Calculated properties

Ru3Zn (I4/mmm, No. 139) / HSE06 / theoretical band gap Eg: 0.00 eV
CsScS2 (C2/c, No. 15) / evGW@r2SCAN / theoretical band gap Eg: 5.61 eV
MgInAlS4 (I-4) / HLE17 / theoretical band gap Eg: 3.09 eV
CsNa2P (R3m) / HSE06 / theoretical band gap Eg: 0.59 eV
TlPbTeCl (R3m, No. 160) / rSCAN / theoretical band gap Eg: 1.20 eV
Ta3TiCN3 (Pm, No. 6) / HSE06 / theoretical band gap Eg: 0.00 eV
VRu2Mg (Fm-3m, No. 225), at 10 GPa / HISS+SOC / theoretical band gap Eg: 0.00 eV
Li2PbGeS4 (I-42m) / HSE06 / theoretical band gap Eg: 3.05 eV [expt.: band gap = 2.41 eV]